Simulation summary

r²SCAN+U run on Mn2CrTaO6 (R3, rhombohedral) finished: max. atomic moment = 4.16 Bohr magnetons, magnetization = 0.00 T, energy of the lowest non-ferromagnetic order relative to the ferromagnetic state = -30 meV per magnetic atom
r²SCAN+U run on BiFeO3 (R3m, rhombohedral) finished: max. atomic moment = 3.88 Bohr magnetons, magnetization = 0.00 T, energy of the lowest non-ferromagnetic order relative to the ferromagnetic state = -228.1 meV per magnetic atom [experiment: BiFeO3 (R3c): ordered moment 3.8 μB (for Fe, approximate), saturation magnetisation 0.0013 T (298 K, approximate, epitaxial film of an antiferromagnet)]
r²SCAN+U run on NaMn2F6 (P1, triclinic) (remark: the magnetic order is undecided) finished: max. atomic moment = 3.87 Bohr magnetons, magnetization = 0.87 T, magnitude of the spin polarization at the Fermi level = 100 %, energy of the lowest non-ferromagnetic order relative to the ferromagnetic state = 4 meV per magnetic atom
r²SCAN+U run on Ni4MnO5 (I4/m, tetragonal) finished: max. atomic moment = 4.15 Bohr magnetons, magnetization = 0.00 T, energy of the lowest non-ferromagnetic order relative to the ferromagnetic state = -93 meV per magnetic atom
r2SCAN run on Co3VSe4 (R3m, rhombohedral) finished: max. atomic moment = 1.80 Bohr magnetons, magnetization = 0.00 T, energy of the lowest non-ferromagnetic order relative to the ferromagnetic state = -16.8 meV per magnetic atom
r2SCAN run on Li5Fe4As4 (P4mm, tetragonal) finished: max. atomic moment = 3.11 Bohr magnetons, magnetization = 0.00 T, energy of the lowest non-ferromagnetic order relative to the ferromagnetic state = -160.2 meV per magnetic atom
r2SCAN run on KCa2CuO2Cl3 (P4/nmm, tetragonal) finished: max. atomic moment = 0.51 Bohr magnetons, magnetization = 0.00 T, energy of the lowest non-ferromagnetic order relative to the ferromagnetic state = -90 meV per magnetic atom
PBE run on CaVF5 (C2/c) finished: max. atomic moment = 1.47 Bohr magnetons, magnetization = 0.00 T, energy of the lowest non-ferromagnetic order relative to the ferromagnetic state = -2 meV per magnetic atom
r2SCAN run on KVP (P4/nmm, tetragonal) finished: max. atomic moment = 1.15 Bohr magnetons, magnetization = 0.00 T, magnitude of the spin polarization at the Fermi level = 0.0 %, energy of the lowest non-ferromagnetic order relative to the ferromagnetic state = -59 meV per magnetic atom
r2SCAN run on MoCrP (Pnma, orthorhombic) finished: max. atomic moment = 1.93 Bohr magnetons, magnetization = 0.00 T, magnitude of the spin polarization at the Fermi level = 0.0 %, energy of the lowest non-ferromagnetic order relative to the ferromagnetic state = -40 meV per magnetic atom
r2SCAN run on CsCoO2 (I-42d, tetragonal) finished: max. atomic moment = 2.52 Bohr magnetons, magnetization = 0.00 T [experiment: CsCoO2 (Cmce): ordered moment 2.628 μB (for Co, 300 K, neutron powder diffraction)]
r2SCAN run on La2MnCrO6 (P21/c) finished: max. atomic moment = 3.27 Bohr magnetons, magnetization = 0.00 T, energy of the lowest non-ferromagnetic order relative to the ferromagnetic state = -30.8 meV per magnetic atom
r2SCAN run on MnSc2S4 (Fd-3m, cubic) finished: max. atomic moment = 4.22 Bohr magnetons, magnetization = 0.00 T, energy of the lowest non-ferromagnetic order relative to the ferromagnetic state = -6 meV per magnetic atom [experiment: ordered moment 5.27 μB (cubic spinel, single crystal, for Mn, 1.38 K, single-crystal neutron diffraction refinement)]
r²SCAN+U run on CuNi4O8 (R-3m, rhombohedral) finished: max. atomic moment = 1.54 Bohr magnetons, magnetization = 0.09 T, magnitude of the spin polarization at the Fermi level = 100 %
r2SCAN run on MgCoGe (P4/nmm, tetragonal) (remark: the magnetic order is undecided) finished: max. atomic moment = 0.36 Bohr magnetons, magnetization = 0.00 T, magnitude of the spin polarization at the Fermi level = 0.0 %, energy of the lowest non-ferromagnetic order relative to the ferromagnetic state = -1 meV per magnetic atom
r²SCAN+rVV10 run on Cs4CrP3 (I4/m) finished: max. atomic moment = 2.59 Bohr magnetons, magnetization = 0.08 T, magnitude of the spin polarization at the Fermi level = 100 %, energy of the lowest non-ferromagnetic order relative to the ferromagnetic state = 29.7 meV per magnetic atom
r2SCAN run on UGeS (P4/nmm, tetragonal) finished: max. atomic moment = 2.21 Bohr magnetons, magnetization = 0.00 T, magnitude of the spin polarization at the Fermi level = 0.0 %, energy of the lowest non-ferromagnetic order relative to the ferromagnetic state = -12 meV per magnetic atom [experiment: ordered moment 1.3 μB (ZrSiS type, for U)]
r²SCAN+rVV10 run on KV2S4 (P2/m, monoclinic) (remark: the magnetic order is undecided) finished: max. atomic moment = 1.43 Bohr magnetons, magnetization = 0.23 T, magnitude of the spin polarization at the Fermi level = 100 %, energy of the lowest non-ferromagnetic order relative to the ferromagnetic state = 0.4 meV per magnetic atom
r2SCAN run on Mn2Ni3Pt3 (R-3m, rhombohedral) finished: max. atomic moment = 3.82 Bohr magnetons, magnetization = 1.16 T, magnitude of the spin polarization at the Fermi level = 20 %, energy of the lowest non-ferromagnetic order relative to the ferromagnetic state = 118 meV per magnetic atom
r²SCAN+rVV10 run on MnTlP (P4/nmm, tetragonal) finished: max. atomic moment = 3.58 Bohr magnetons, magnetization = 0.00 T, magnitude of the spin polarization at the Fermi level = 0.0 %, energy of the lowest non-ferromagnetic order relative to the ferromagnetic state = -310 meV per magnetic atom
r²SCAN+rVV10 run on MnVO4 (I41md) finished: max. atomic moment = 2.61 Bohr magnetons, magnetization = 0.82 T, magnitude of the spin polarization at the Fermi level = 100 %, energy of the lowest non-ferromagnetic order relative to the ferromagnetic state = 14 meV per magnetic atom
r²SCAN+rVV10 run on CsAg2F5 (I41md, tetragonal) finished: max. atomic moment = 0.45 Bohr magnetons, magnetization = 0.00 T, energy of the lowest non-ferromagnetic order relative to the ferromagnetic state = -37 meV per magnetic atom
r²SCAN+U run on CoGaAlO4 (Imma, orthorhombic) finished: max. atomic moment = 2.50 Bohr magnetons, magnetization = 0.00 T, energy of the lowest non-ferromagnetic order relative to the ferromagnetic state = -10 meV per magnetic atom
r²SCAN+rVV10 run on Ta2S3 (Pm, monoclinic) (remark: the magnetic order is undecided) finished: max. atomic moment = 0.11 Bohr magnetons, magnetization = 0.01 T, magnitude of the spin polarization at the Fermi level = 26 %, energy of the lowest non-ferromagnetic order relative to the ferromagnetic state = 2 meV per magnetic atom
PBE run on Ba2EuMg3Cu3 (Amm2, orthorhombic) finished: max. atomic moment = 6.76 Bohr magnetons, magnetization = 0.35 T, magnitude of the spin polarization at the Fermi level = 13 %
PBE run on MnFeMoO6 (I212121, orthorhombic) finished: max. atomic moment = 3.19 Bohr magnetons, magnetization = 0.00 T, energy of the lowest non-ferromagnetic order relative to the ferromagnetic state = -308 meV per magnetic atom
PBE run on NaCl-type GdP finished: max. atomic moment = 6.94 Bohr magnetons, magnetization = 1.73 T, magnitude of the spin polarization at the Fermi level = 46 %, energy of the lowest non-ferromagnetic order relative to the ferromagnetic state = 3.4 meV per magnetic atom
PBE run on VSi2O6 (P42/mnm, tetragonal) finished: max. atomic moment = 0.79 Bohr magnetons, magnetization = 0.00 T, energy of the lowest non-ferromagnetic order relative to the ferromagnetic state = -10 meV per magnetic atom
r2SCAN run on Fe4Ni5Ge3 (Imm2) finished: max. atomic moment = 3.01 Bohr magnetons, magnetization = 1.05 T, magnitude of the spin polarization at the Fermi level = 32 %, energy of the lowest non-ferromagnetic order relative to the ferromagnetic state = 11.9 meV per magnetic atom
r²SCAN+U run on Ca2Ni3Mn2O12 (P-1, triclinic) finished: max. atomic moment = 2.51 Bohr magnetons, magnetization = 0.00 T, energy of the lowest non-ferromagnetic order relative to the ferromagnetic state = -7 meV per magnetic atom
r²SCAN+U run on CsCoI3 (Pm-3m) (remark: the magnetic order is undecided) finished: max. atomic moment = 2.61 Bohr magnetons, magnetization = 0.00 T
r²SCAN+rVV10 run on NiMnFeO4 (Imma, orthorhombic) finished: max. atomic moment = 3.54 Bohr magnetons, magnetization = 0.16 T, magnitude of the spin polarization at the Fermi level = 100 %, energy of the lowest non-ferromagnetic order relative to the ferromagnetic state = -251 meV per magnetic atom